First-principles data

monoclinic Ni-Cu-Au compound NiCu2Au2 (C2/m, monoclinic) / hybrid DFT (HSE06) / calculated band gap 0.00 eV
orthorhombic Cr-Rh-Ir compound Cr5Rh6Ir (Immm, orthorhombic) / DFT (r2SCAN) / calculated band gap 0.00 eV
Sc4BCl6 (Pbam) / hybrid DFT (HSE06) / calculated band gap 0.00 eV
orthorhombic FeAsO4 (Pmn21, orthorhombic) / r²SCAN+U / calculated band gap 2.56 eV
cubic V-Cr-Ru-Ga compound VCrRuGa (F-43m, cubic) / hybrid DFT (HSE06) / calculated band gap 0.00 eV
hexagonal NdTa7O19 (neodymium tantalum oxide) (P-6c2, hexagonal) / hybrid DFT (HSE06) (remark: 4f levels left out) / calculated band gap 4.77 eV
hexagonal Hf-Co-Ru compound Hf2Co3Ru (P63/mmc, hexagonal) / DFT (r2SCAN) / calculated band gap 0.00 eV
RaBe2Si2O7 (Pmn21) / DFT (r2SCAN) / calculated band gap 6.30 eV
C24H26N6O4 (P-1) / hybrid DFT (HSE06) / calculated band gap 4.02 eV
HfVO4F (C2/m) / hybrid DFT (HSE06) / calculated band gap 4.30 eV
monoclinic CoAl2F9 (cobalt aluminum fluoride) (C2/m, monoclinic) / hybrid DFT (HSE06) / calculated band gap 3.96 eV
alpha-GeSe / GW (G0W0 from r²SCAN) / calculated band gap 1.53 eV; vs observed: band gap 1.2 eV (optical)